Calculated properties

NbTi3C4 (#215), uniaxial [110] strain of +2% / DFT-r2SCAN / density of states N(E) averaged over approximately E_F ± 0.2 eV: 0.389 states/eV per atom
SnHfSiO6 (P2221), P2221 order with 100% unlike pairs / MACE-MPA-0 (machine-learned potential) / frequency of the highest optical mode at Γ in the computed cell: 964.3 1/cm / relative energy E_rel (reference: P2 ordering): 0.976 meV/atom
InAu2Sb (#123) / DFT-r2SCAN (remark: doubtful: it includes the strain energy of another functional's geometry) / formation energy from the elements: 0.08 eV per atom
CsCl-type GaRu / PET-OMat-S (machine-learned potential) / formation energy from the elements: -0.25 eV per atom [expt.: formation enthalpy -0.3669 eV/atom (powder, high-temperature direct synthesis calorimetry)]
ordered ZnS0.5Te0.5 (#160), biaxially strained by -1.6% in the (0001) plane / Stillinger-Weber (force field) (remark: without LO-TO splitting) / highest optical phonon frequency at Γ: 429 1/cm
HfSe2 (#225) / PBE+D3(BJ) / formation energy from the elements: -0.96 eV per atom
AuCu5Br6 (P3m1) / DFT-PBEsol (remark: doubtful: the gap is so narrow that the bands may be crossed or inverted) / computed smallest direct gap: 0.073 eV
Ni4Zn3Si3 (Pm) / SevenNet-0 (machine-learned potential) / G_H: 36.84 GPa / polycrystalline Young's modulus (Hill): 101.4 GPa
SnS, sheet / SCAN / EA: 2.99 eV
C14 Laves phase Fe2Ti (#194), (0001) biaxial strain, ε_∥ = -4.5%, ε_⊥ = 0 / EAM (force field) / energy difference ΔE with respect to the unstrained lattice: 78.40 meV/atom / mean in-plane normal stress in the tension-positive convention: -23.03 GPa
cubic In2Ge2O7 / DFT-r2SCAN / unit cell dimension a: 9.738 angstrom / theoretical density: 7.004 g/cm3 / ⟨d_NN⟩: 1.945 angstrom / shortest In nearest-neighbour distance: 2.108 angstrom / first-shell In bond distance (max.): 2.108 angstrom
Ni5Se8 (C2/m) / PET-OMat-S (machine-learned potential) / K_0: 66 GPa
ordered In0.5Ga0.5N (#33) / DFT-PBEsol / structural energy difference relative to the P-6m2 form: -298.1 meV/atom
Cd3SeTe2 (#164) / MS2 / density of states N(E) averaged over approximately E_F ± 0.2 eV: 0.324 states/eV per atom
ZnFeAsCl (#8), at the lattice parameters of MnZnAsCl / PBE+D3(BJ) (remark: doubtful) / density of states N(E) averaged over approximately E_F ± 0.4 eV: 0.730 states/eV per atom
rock-salt ZrN / DFT-PBEsol (remark: without LO-TO splitting) / highest optical phonon frequency at Γ: 501 1/cm
VTaCSi (R3m) / DFT-PBE / formation energy from the elements: -0.41 eV per atom
w-InN / DFT-PBEsol / average volume per atom: 15.5 Å^3/atom [expt.: volume 15.39 Å³/atom (diffraction)]
In2O (Pn-3m) / PBE+SOC / lowest optical-branch frequency at the BZ center (negative for an imaginary mode): -85.77 1/cm
BiAlPd4Y4 (#83), uniaxial [100] strain of -1.5% / MACE-MPA-0 (machine-learned potential) / average volume per atom: 22.5 Å^3/atom
Ni3PtGeSi3 (#6), uniaxial [100] strain of +1.5% / SevenNet-l3i5 (machine-learned potential) / average volume per atom: 13.3 Å^3/atom
Zn2Cd3MgTe6 (#156) / DFT-PBEsol / computed smallest direct gap: 0.827 eV
Zn3Al2SnO8 (Cm) / r²SCAN+D3(BJ) (remark: doubtful) / harmonic average of the effective mass of holes over crystal directions: 2.009 m_0
In6PAs3Sb2 (#156), biaxially strained by -2.4% in the (0001) plane / PET-MAD-S 1.6 (machine-learned potential) / average volume per atom: 29.1 Å^3/atom
SrTiO3 (Amm2) / DFT-PBEsol / direction-averaged optical dielectric constant: 6.243 / static refractive index n(0) averaged over directions: 2.499 [expt.: SrTiO3 (Pm-3m): refractive index 2.409 (single crystal, at 589 nm); SrTiO3 (perovskite, Pm-3m): electronic permittivity 5.2]
CaPbSn2Se6 (P4/mmm) / DFT (LDA) / average volume per atom: 28.5 Å^3/atom
zincite (ZnO) / DFT-r2SCAN / computed energy band gap: 1.20 eV [expt.: band gap 3.2 eV (bulk)]
Zn2CaGe2 (#129) / AM05 / formation energy from the elements: -0.35 eV per atom
ordered Mg0.75Zn0.25O (#221), uniaxial [111] strain of -3% / rigid-ion Morse (force field) / energy difference ΔE with respect to the unstrained lattice: 7.090 meV/atom / tension-positive uniaxial stress: -7.888 GPa
CuAu3I4 (#166) / DFT-PBE / formation energy from the elements: 0.07 eV per atom
ordered Si0.5Ge0.5 (#119) / r²SCAN+rVV10 / density of states N(E) averaged over approximately E_F ± 0.2 eV: 0.341 states/eV per atom / Fermi velocity averaged over the Fermi surface: 13.66 10⁵ m/s
Re2N (#194) / LDA (VWN) / density of states N(E) averaged over approximately E_F ± 0.2 eV: 0.381 states/eV per atom